{"compound": "beta-BeO", "method": "PBE0", "theoretical VBM–CBM gap [eV]": 9.68, "measured": "BeO (P63mc): band gap 10.6 eV"}
{"compound": "Ag9BiInSn", "space_group": "P3m1, no. 156", "system": "under biaxial strain of -1% in the (0001) plane", "method": "DFT-PBE", "theoretical VBM–CBM gap [eV]": 0.00}
{"compound": "ordered ZnSe0.25Te0.75", "space_group": "P-4m2, no. 115", "method": "GW (G0W0@PBE)", "theoretical VBM–CBM gap [eV]": 1.99}
{"compound": "I2Sn", "system": "2D form", "method": "DFT-PBE", "theoretical VBM–CBM gap [eV]": 2.02}
{"compound": "ordered CaZr0.5Ti0.5O3", "space_group": "P4mm, no. 99", "method": "DFT-HSE06", "theoretical VBM–CBM gap [eV]": 4.67}
{"compound": "CsGa7", "space_group": "R-3m, no. 166", "method": "DFT-PBEsol", "theoretical VBM–CBM gap [eV]": 0.00}
{"compound": "WMo2ReS8", "space_group": "P-6m2", "system": "+2.4% biaxial strain in the (0001) plane", "method": "DFT-r2SCAN", "theoretical VBM–CBM gap [eV]": 0.00}
{"compound": "ordered Mg0.5Zn0.5O", "space_group": "Pmn21, no. 31", "system": "ε_[010] = +2%, uniaxial", "method": "HSE06@PBE", "theoretical VBM–CBM gap [eV]": 3.41, "measured": "Mg0.5Zn0.5O (alloy): band gap 4.5 eV (film)"}
{"compound": "rock-salt EuS", "space_group": "Fm-3m", "system": "+1.6% uniaxial strain along [111], other dimensions held", "method": "DFT-PBEsol", "theoretical VBM–CBM gap [eV]": 0.00, "measured": "unstrained EuS (NaCl-type (B1), Fm-3m): band gap 1.72 eV (powder, 300 K, optical absorption)"}
{"compound": "Cu2O", "space_group": "Pn-3m, no. 224", "system": "ε_[111] = +2%, uniaxial", "method": "WC", "theoretical VBM–CBM gap [eV]": 0.53, "measured": "unstrained Cu2O (cuprite, Pn-3m): band gap 2.17 eV"}
{"compound": "RuSiTa", "space_group": "Ima2, no. 46", "system": "under biaxial strain of -1% in the (001) plane", "method": "DFT-PBEsol", "theoretical VBM–CBM gap [eV]": 0.00, "measured": "unstrained RuSiTa (Ima2): band gap 0 eV (a metal, no gap)"}
{"compound": "HfO4Si", "space_group": "P21/c, no. 14", "method": "HSE06@PBE", "theoretical VBM–CBM gap [eV]": 5.03, "measured": "HfO4Si (amorphous): band gap 6.0 eV"}
{"compound": "zincblende InP", "method": "GLLB-SC", "theoretical VBM–CBM gap [eV]": 1.17, "measured": "band gap 1.35 eV (sphalerite, at Γ)"}
{"compound": "CsMo2O6", "space_group": "Fd-3m", "method": "DFT (LDA)", "theoretical VBM–CBM gap [eV]": 0.00}
{"compound": "CaO6PbTi2", "space_group": "P4/mmm, no. 123", "system": "lattice fixed to that of SrPbTi2O6", "method": "LAK", "theoretical VBM–CBM gap [eV]": 2.38}
{"compound": "InO4ScZn", "space_group": "R3m, no. 160", "system": "under biaxial strain of -0.8% in the (11-20) plane", "method": "DFT-PBEsol", "theoretical VBM–CBM gap [eV]": 1.78}